Computed values

WC gives titanium mononitride (TiN) a density of states within about 0.2 eV of the Fermi energy of 0.403 states/eV per atom and an average band velocity magnitude at E_F of 7.327 10⁵ m/s.
GGA-PBEsol gives InPdSn (Amm2) a heat of formation of -0.34 eV/atom.
r²SCAN gives O6PbRu2Sn (P4/mmm) (remark: doubtful: it includes the strain energy of another functional's geometry) a heat of formation of -1.02 eV/atom.
HSE gives Cd3SeTe2 (P3m1) a calculated smallest direct gap of 1.059 eV.
LDA predicts that titanium monoarsenide (TiAs) (F-43m) has a cell volume per atom of 22.4 Å³ per atom.
WC gives an isolated sheet of vanadium(IV) selenide (VSe2) a density of states within about 0.2 eV of the Fermi energy of 0.571 states/eV per atom, a spin polarization near the Fermi level of -10.63 % and a maximum atom-resolved spin moment of 0.528 Bohr magnetons.
GW (G₀W₀@PBE) predicts that zinc(II) selenide (ZnSe) (-3% biaxial strain in the (001) plane) has a calculated smallest direct gap of 2.399 eV. In the lab, ZnSe (F-43m) shows a band gap of 2.7 eV (p-type).
PBE+D3(BJ) predicts that HfS2Se2W (P3m1) (at 1 GPa) has a ΔV/V_0 of -2.125 %.
LDA predicts that B2 cobalt monoaluminide has a cell volume per atom of 10.8 Å³ per atom.
GGA-PBE predicts that O3VY (Pm-3m) (remark: doubtful: it includes the strain energy of another functional's geometry) has a heat of formation of -2.65 eV/atom.
HSE gives rhombohedral germanium monotelluride (-0.8% biaxial strain in the (10-10) plane) a calculated E_g of 0.51 eV. In experiments on unstrained GeTe (distorted rock salt, R3m), the band gap is 0.6 eV.
GFN1-xTB (tight binding) gives NbMo3Se8 (Pmm2) (remark: doubtful: it relaxed to a cell whose proportions differ from the given one's by over 8%) a cell volume per atom of 19.2 Å³ per atom.
GGA-PBE predicts that CoSiW (Amm2) (+1.6% uniaxial strain along [010]) has a distance from cobalt to the furthest atom in its first coordination sphere of 2.816 angstrom and a mean strain normal to the load axis of -0.362 %.
GGA-PBEsol predicts that CuO2Tl (R-3m) has a mass density of 10.32 g/cm^3, a mean nearest-neighbor separation of 2.232 angstrom, an a-axis length of 3.247 angstrom, a lattice parameter c of 15.86 angstrom and a mean Cu-site bond distance (CN = 6) of 2.161 angstrom.
RPBE predicts that Fe2NiPt (P4/mmm) has a density of states within about 0.2 eV of the Fermi energy of 0.664 states/eV per atom, an average band velocity magnitude at E_F of 4.268 10⁵ m/s, a spin polarization near the Fermi level of -51.63 % and a maximum atom-resolved spin moment of 2.874 Bohr magnetons.
GFN1-xTB (tight binding) gives CoNi2PtSi4 (Pm) (remark: doubtful: it relaxed to a cell whose proportions differ from the given one's by over 8%) a lowest q = 0 optical phonon frequency ν_opt (minus sign if imaginary) of 75.05 cm^-1.